DFT-PBEsol predicts that CdGePAs [No. 160] has a mean density of states in a window of roughly ±0.2 eV centred on E_F of 0.353 states/eV per atom. DFT-PBEsol gives MoMn [Cmmm] (+0.5% uniaxial strain along [100]) a mean density of states in a window of roughly ±0.2 eV centred on E_F of 0.995 states/eV per atom, a ⟨v_F⟩ of 4.255 10⁵ m/s, a spin polarization around the Fermi energy of 38.68 %, a maximum site-projected spin moment of 1.541 μ_B, a strain-induced change in total energy of 0.185 meV/atom and an applied uniaxial stress (σ > 0 for tension) of 0.862 GPa. DFT-PBE predicts that Mo [No. 229] has a mean density of states in a window of roughly ±0.2 eV centred on E_F of 0.629 states/eV per atom, a ⟨v_F⟩ of 7.770 10⁵ m/s, a polycrystalline shear modulus in the Voigt-Reuss-Hill approximation of 118.7 GPa, a Young's modulus E in the Hill approximation of 309.1 GPa, a C11 of 461.6 GPa and a C12 of 159.1 GPa. Measurements on Mo (Im-3m) find a shear modulus of 125.6 GPa (bcc, polycrystal, 298 K), a Young's modulus of 330 GPa (annealed), a C11 of 463.7 GPa (bcc, 298 K) and a C12 of 176 GPa (bcc). DFT (LDA) predicts that Ir [Fd-3m] has a mean density of states in a window of roughly ±0.2 eV centred on E_F of 1.726 states/eV per atom. DFT-PBE gives WTa2CN2 [No. 6] a mean density of states in a window of roughly ±0.2 eV centred on E_F of 0.139 states/eV per atom. optB88-vdW gives L10 NiFe [P4/mmm] (+1.5% uniaxial strain along [100], other dimensions held) a mean density of states in a window of roughly ±0.2 eV centred on E_F of 0.640 states/eV per atom, a ⟨v_F⟩ of 4.682 10⁵ m/s, a spin polarization around the Fermi energy of -46.56 %, a maximum site-projected spin moment of 2.592 μ_B, a strain-induced change in total energy of 2.958 meV/atom and an applied uniaxial stress (σ > 0 for tension) of 4.842 GPa. In experiments on unstrained NiFe (alloy, Fm-3m), the ordered moment is 2.6 μB (for Fe, neutron diffuse scattering). DFT (LDA) gives AgGa [No. 221] a mean density of states in a window of roughly ±0.2 eV centred on E_F of 0.353 states/eV per atom, a ⟨v_F⟩ of 11.40 10⁵ m/s, a C11 of 85.48 GPa, a C12 of 104.7 GPa and a C44 of 2.16 GPa. DFT-PBEsol gives Cu2Ru3 [No. 164] a mean density of states in a window of roughly ±0.2 eV centred on E_F of 1.470 states/eV per atom, a spin polarization around the Fermi energy of -2.65 % and a maximum site-projected spin moment of 0.751 μ_B. DFT (LDA) predicts that MoSnSe4 [No. 187] (+1.5% (0001) biaxial strain) has a mean density of states in a window of roughly ±0.2 eV centred on E_F of 0.309 states/eV per atom. DFT-PBE gives Nb5C2N3 [No. 166] a mean density of states in a window of roughly ±0.2 eV centred on E_F of 0.428 states/eV per atom. DFT-PBEsol predicts that NbTa2TiN4 [No. 10] (at 3 GPa) has a mean density of states in a window of roughly ±0.2 eV centred on E_F of 0.426 states/eV per atom. DFT-r2SCAN gives InCuPd [No. 156] a mean density of states in a window of roughly ±0.2 eV centred on E_F of 0.329 states/eV per atom. RPBE gives SnAuAg [No. 139] a mean density of states in a window of roughly ±0.2 eV centred on E_F of 0.343 states/eV per atom. DFT-PBEsol gives MoRu [P4/mmm] (on the lattice of TaRu) a mean density of states in a window of roughly ±0.2 eV centred on E_F of 1.658 states/eV per atom and a ⟨v_F⟩ of 3.851 10⁵ m/s. PW91 gives AlIn [No. 166] a mean density of states in a window of roughly ±0.2 eV centred on E_F of 0.449 states/eV per atom and a ⟨v_F⟩ of 13.43 10⁵ m/s. DFT-PBEsol predicts that Zn2SeTe [No. 187] (using the Fe2SeTe cell parameters) (remark: doubtful) has a mean density of states in a window of roughly ±0.2 eV centred on E_F of 0.123 states/eV per atom.